Simulation summary

Formula	Symmetry	System	Theory	Remark	Result	experiment
intermetallic FeRh2Pt9	#123	Mn(Fe) defect, 1 in 4	MACE-MPA-0 (machine-learned potential)	-	substitution energy E_sub -0.56 eV	-
GeSi2C2Sn	Pmm2	N substituting for C (next to 4 Si), 1 in 8	hybrid DFT (HSE06)	-	N(E) within ~0.4 eV of E_F 0.143 states/eV per atom	-
intermetallic PtCuAl	#216	-	optB88-vdW	doubtful: it includes the strain energy of another functional's geometry	ΔH_f -0.47 eV atom⁻¹	-
RuSnPb7	P-6	-	MACE-MPA-0 (machine-learned potential)	-	bulk modulus B 41 GPa	-
Ir4Sb4Se3S	R3	-	DFT (r2SCAN)	-	volume per atom 19.8 Å³ per atom	-
TaRuGe	P-6m2	(11-20) surface, 10.6 Å film	DFT (r2SCAN)	-	mean distance to the closest neighbouring atom 2.562 Å; film thickness (nucleus to nucleus) 9.034 Å; min. internuclear distance 2.403 Å	-
T′-La438	-	Te(Ni) defect (site 2 of 2), 1 in 6	hybrid DFT (HSE06)	doubtful: it includes the strain energy of another functional's geometry	substitution energy E_sub -0.93 eV	-
WMo3Se7Te	#156	In(W) defect, 1 in 4	DSH	doubtful: the moment doesn't fit the electron count, so bands are partly filled on this k-mesh	total spin magnetic moment of the cell 1.5 μ_B; max. atomic spin moment m_s 0.201 μ_B	-
intermetallic La4AlSn3	#25	Va(La)^{×} defect (next to 7 Sn), 32-atom cell	DFT-PBEsol	-	N(E) within ~0.4 eV of E_F 0.868 states/eV per atom	-
(110) intermetallic Sc2RuNi surface	#123	13.5 Å film	DFT (r2SCAN)	-	computed bandgap 0.00 eV	-
NiAs-type SnCu	P63/mmc	Sc substituting for Sn, 1 in 16	DFT (r2SCAN)	-	N(E) within ~0.4 eV of E_F 0.338 states/eV per atom	-
Sr3Al2Sn4	C2/m	In substituting for Al, 1 in 6	MS1	-	substitution energy E_sub -0.09 eV	-
(0001) Ni3Ti-type TiPt3 surface	-	4.5 Å film	vdW-DF3-opt1	doubtful: it includes the strain energy of another functional's geometry	surface energy σ 2.06 J/m^2	-
intermetallic NbFePd14	#123	Au(Pd) defect (site 4 of 5), 1 in 28	DFT-PBEsol	-	unit-cell parameter a 5.517 Å; length of lattice vector c 7.685 Å; average nearest-neighbor distance at the 12-coordinate dopant site 2.741 Å; atomic volume change ΔΩ/Ω_0 0.547 %	-
Cs2PtF4Cl2	#139	-	DFT-PBEsol	-	volume per atom 22.6 Å³ per atom	-
Fe2NiGa	I4/mmm	-	DFT-PBEsol	-	magnetization M 1.12 Bohr magnetons per atom	Fe2NiGa (inverse Heusler, Hg2CuTi type, F-43m): saturation moment per atom 1.222 μB (SQUID magnetometry)
La2AuGa7	P-4m2	neutral La vacancy, 30-atom cell, from the pure elements	DFT-PBEsol	-	ΔE_f 3.65 eV	-
intermetallic Zr3Ag5	#123	-	DFT-PBEsol	-	c33 124.5 GPa; c44 69.40 GPa; Poisson's ratio (Voigt–Reuss–Hill average) 0.349; aggregate compressional wave velocity V_P 4.240 km/s; isotropic aggregate V_S 2.041 km/s; Debye characteristic temperature from elastic data 257.2 K	-
BaZnP (barium zinc phosphide)	-	(010) surface slab, about 12 Å thick (on the ordered crystal's own axes), with Cu for the outermost Zn	HSEsol	-	VBM depth below vacuum 2.95 eV	-
AlPSiS	#156	atomically thin sheet, 2 layers	HLE16	-	m_e* 0.40 m_0	-
Hf2C (hafnium carbide)	#164	-	DFT (r2SCAN)	-	bulk modulus B 148 GPa	-
(110) half-Heusler TiRhSb surface	-	8.6 Å film	DFT-PBEsol	-	surface energy σ 1.77 J/m^2	-
Ga19Pb2N9P12	P1	far pair	hybrid DFT (HSE06)	doubtful: it includes the strain energy of another functional's geometry	pair interaction energy (negative = attractive) -0.116 eV	-
Fr2PdH6	Fm-3m	neutral H vacancy, 36-atom cell, from the pure elements	r2SCAN+D3(BJ)	-	ΔE_f 0.92 eV	-